Within rSCAN, Fe substituting for Mg in Mg2GeO4 (Fd-3m) (1 in 16) is found to have a net spin moment of the cell of 4 μB and a largest spin moment on one atom of 3.618 μB.
A nickel-on-iron substitution in FePt₃ (P4/mmm, No. 123) (1 in 8) was studied in GGA-PBEsol (remark: doubtful), where its substitution energy equals 0.57 eV.
Within TM, an iridium-on-vanadium substitution in zircon LuVO₄ (1 in 6) (remark: doubtful: it includes the strain energy of another functional's geometry) is found to have a substitution energy of 8.75 eV.
Sc₅ZrN₆(010) surface (C2/m, No. 12) (14.3 Å film) was studied in GGA-PBEsol, where its mean distance to the nearest neighbour equals 2.166 Å, its distance between the film's outermost nuclei equals 12.46 Å and its shortest distance between two atoms equals 2.094 Å.
Within PET-OMat-S+D3(BJ) (machine-learned potential), La substituting for Y (9-fold site) in Y2I3 (C2/m) (1 in 12) is found to have a substitution energy of 0.08 eV.
MnFe₇ (Cmmm, No. 65) was studied in HSE12s, where its density of states within about 0.2 eV of the Fermi level equals 0.449 states/eV per atom, its spin polarisation near the Fermi level equals -57.65 % and its largest spin moment on one atom equals 3.749 μB.
Within r²SCAN, a germanium-on-aluminum substitution (site 4 of 4) in InGa₃Al₄N₈ (P3m1, No. 156) (1 in 12) is found to have a lattice constant a of 3.180 Å, a lattice constant c of 20.93 Å, a mean distance from the doped site to its 4 nearest neighbours of 1.903 Å and a change in volume per atom of 0.551 %.
Within rVV10, a 2D sheet of CrPd₂O₆ (C2/m, No. 12) (1 layer) is found to have a largest spin moment on one atom of 1.776 μB.
A neutral Sn vacancy (next to 4 Sn) in Sn3Ge7 (I-4m2) (30-atom cell) was studied in GGA-PBEsol, where its density of states within about 0.4 eV of the Fermi level equals 0.168 states/eV per atom.
A 2D sheet of antimonselite (Sb₂Se₃) (1 layer) was studied in HSE06@PBE, where its calculated smallest direct gap equals 1.304 eV. In experiments on bulk Sb2Se3 (orthorhombic, Pnma), the smallest direct gap is 1.17 eV (298 K).
Ag₂TeS₃(010) surface (Cc, No. 9) (17.0 Å film) was studied in HSE06, where its calculated band gap equals 2.43 eV.
A neutral gallium vacancy defect (site 2 of 6) in Ga₆N₅As (Cm, No. 8) (24-atom cell) was studied in r²SCAN, where its largest shift of a host atom equals 2.889 Å.
Ti₅Hf₂C₂N₅ (C2/m, No. 12) was studied in r²SCAN, where its lattice constant a equals 13.43 Å, its lattice constant b equals 3.094 Å and its lattice constant c equals 7.534 Å.
Within HSE06, Au5Ag6Zn (Immm) (remark: doubtful: it includes the strain energy of another functional's geometry) is found to have an energy of formation of -0.07 eV/atom.
Y substituting for Mg in chalcopyrite MgSiP2 (I-42d) (1 in 10) was studied in r²SCAN, where its lattice constant a equals 5.779 Å, its lattice constant c equals 10.04 Å, its mean distance from the doped site to its 4 nearest neighbours equals 2.702 Å and its change in volume per atom equals 0.850 %.
MgAgCu₂(100) surface (I4̄m2, No. 119) (7.7 Å film) was studied in MGGAC, where its work function equals 4.08 eV.
Within PBEsol+DMFT, TaFe₄Au (F4̄3m, No. 216) is found to have a largest lasting moment of a d shell in the paramagnet of 1.357 μB and a largest instantaneous moment of a d shell of 2.164 μB.
A neutral oxygen vacancy defect in Zr₆NO (P3̄1c, No. 163) (32-atom cell, from the pure elements) was studied in r²SCAN, where its defect formation energy equals 6.25 eV.
A niobium-on-tantalum substitution in Ba₂TaRuO₆ (Fm3̄m, No. 225) (1 in 4) was studied in GGA-PBEsol, where its density of states within about 0.4 eV of the Fermi level equals 0.374 states/eV per atom, its spin polarisation near the Fermi level equals -37.28 %, its net spin moment of the cell equals 3.805 μB and its largest spin moment on one atom equals 0.632 μB.
Within MS0, Ba₂Ga₆SiGe (Amm2, No. 38) (remark: doubtful: it includes the strain energy of another functional's geometry) is found to have an energy of formation of -0.39 eV/atom.
A germanium-on-oxygen substitution in B1 CaO (1 in 27) was studied in HSE06, where its net spin moment of the cell equals 2 μB and its largest spin moment on one atom equals 0.874 μB.
CoPd (P6̄m2, No. 187) was studied in LDA, where its density of states within about 0.4 eV of the Fermi level equals 1.108 states/eV per atom, its spin polarisation near the Fermi level equals -60.01 % and its largest spin moment on one atom equals 2.017 μB. In the lab, Co0.5Pd0.5 (alloy, Fm-3m) shows an ordered moment of 1.97 μB (for Co, magnetic diffuse neutron scattering).
Within SevenNet-0+D3(BJ) (machine-learned potential), Ag₆SiSO₈ (I4₁/amd, No. 141) is found to have an energy of formation of -0.99 eV/atom.
Within SevenNet-0 (machine-learned potential), CoGaGe (P4/nmm, No. 129) is found to have an energy of formation of -0.24 eV/atom.